Calculated properties

| compound | space group | system | method | result | experiment |
|---|---|---|---|---|---|
| triclinic Rb₂SbBrCl₄ | No. 1 | - | r2SCAN meta-GGA | electronic permittivity by r2SCAN 3.07 | - |
| cubic U₄Ir₇Be₆ | No. 229 | spin-restricted | r2SCAN meta-GGA | formation energy -0.4 eV/atom | - |
| TmIr2 | Fd-3m | - | DFT (PBE) | density 17.22 g/cm³; energy above competing phases -126 meV/atom; states at Fermi level 0.57 per eV per atom | - |
| triclinic Pr₁₀Si₆O₂₀(CN₂)N₄ | No. 1 | - | r2SCAN meta-GGA | volume 14 Å³/atom | - |
| orthorhombic VMo₂C₂ | No. 36 | - | DFT (PBEsol) | mean linear thermal expansion at 300 K in the full quasi-harmonic approximation by PBEsol 5.1 10⁻⁶/K; share of the positive part of the expansion at 300 K that modes with a negative Grüneisen parameter cancel, by PBEsol 0.0 % | - |
| triclinic Ni₉Si₂O₁₅ | No. 1 | - | r2SCAN+U | largest atomic moment 1.69 μB; magnetisation 0.09 T; lead of parallel spins over the best other order -26.4 meV per magnetic atom | - |
| cubic LiCu₃TiS₄ | No. 215 | - | HSE06 hybrid DFT | theoretical band gap 2.6 eV | band gap 2.23 eV (powder, diffuse reflectance) |
| cubic Mg₄O(SO₄)₃ | No. 215 | - | r2SCAN meta-GGA | magnetic moment 0.0 μB/atom | - |
| rhombohedral Rb₂RuNbO₆ | No. 148 | - | r2SCAN meta-GGA | formation energy -2.0 eV/atom | - |
| tetragonal LiFeO₂ | No. 123 | - | r2SCAN+U | magnetic moment 0.0 μB/atom | - |
| CaMn3Fe3P4 | P-6m2 | - | DFT (PBE) | formation energy -0.6 eV/atom | - |
| SrCoRh2Pd2 | Cmmm | - | r2SCAN meta-GGA | magnetic moment 0.6 μB/atom | - |
| monoclinic NiCrF₅ | No. 15 | - | r2SCAN+U | largest atomic moment 2.39 μB; magnetisation 0.00 T; lead of parallel spins over the best other order -6 meV per magnetic atom | - |
| hexagonal Mn₂RhSb₃ | No. 182 | - | r2SCAN meta-GGA | magnetic moment 0.0 μB/atom | - |
| triclinic CaCoMnO₅ | No. 2 | - | PBE+U | magnetic moment 0.0 μB/atom | - |
| tetragonal CsCoFeO₄ | No. 82 | - | HSE06 hybrid DFT | volume 20 Å³/atom | - |
| CaUO4 | P4/mbm | no spin | r2SCAN meta-GGA | density 7.35 g/cm³; cohesive energy 6.58 eV/atom | CaUO4 (R-3m): density 7.45 g/cm³ |
| tetragonal BeCrCl₄ | No. 140 | double counting: following, kelvin: 600 | PBEsol+DMFT at 600 K, paramagnetic | paramagnet's largest lasting local moment along one axis by DMFT 4.0 μB; largest instantaneous local moment along one axis by DMFT 4.04 μB | - |
| monoclinic CrBr₂ | No. 12 | - | r2SCAN+rVV10 | magnetic moment 0.0 μB/atom | - |
| KAsO3 | Pbcn | - | r2SCAN meta-GGA | formation energy -1.7 eV/atom | - |
| tetragonal YRh₂Si₂ | No. 139 | - | derived from the RPA on formation and cohesion (on PBEsol's orbitals) | heat of formation per weight by the RPA 1.527 kJ/g | - |
| tetragonal CsCa₂Cl₅ | No. 140 | - | r2SCAN+rVV10 | density 2.96 g/cm³; energy above competing phases 40 meV/atom; cohesive energy 4.17 eV/atom | - |
| orthorhombic Ag₂TeO₄ | No. 65 | - | HSE06 hybrid DFT | theoretical least direct gap 1.21 eV | - |
| tetragonal SrTa₂Nb₂O₆ | No. 123 | - | r2SCAN meta-GGA | magnetic moment 0.0 μB/atom | - |
| rhombohedral Cs₅AuP₂ | No. 166 | - | r2SCAN+rVV10 | shear modulus 8 GPa; Young's modulus 20 GPa | - |
| cubic LaCuO₂ | No. 205 | - | DFT (PBE) | magnetic moment 0.0 μB/atom | - |
| hexagonal CaCO₃ | No. 182 | - | HSE06 hybrid DFT | theoretical least direct gap 6.47 eV | - |
| hexagonal ScTa₃N₃ | No. 186 | spin-restricted | r2SCAN meta-GGA | volume 12 Å³/atom | - |
| hexagonal TlInThF₆ | No. 174 | - | r2SCAN with spin-orbit coupling | spin splitting at the valence edge in r2SCAN 0.000 meV; Rashba coefficient of the valence edge in r2SCAN 0.00 eV Å; spin splitting at the conduction edge in r2SCAN 0.000 meV; Rashba coefficient of the conduction edge in r2SCAN 0.01 eV Å; valley splitting of the valence edge in r2SCAN 0.000 meV | - |
| LiAu2 | Fd-3m | - | r2SCAN meta-GGA | magnetic moment 0.0 μB/atom | - |
| tetragonal Na₂Ga₃ | No. 139 | - | r2SCAN+rVV10 | formation energy -0.2 eV/atom | - |
| tetragonal Mn₂SbO₆ | No. 136 | - | DFT (PBE) | theoretical band gap 0.0 eV | - |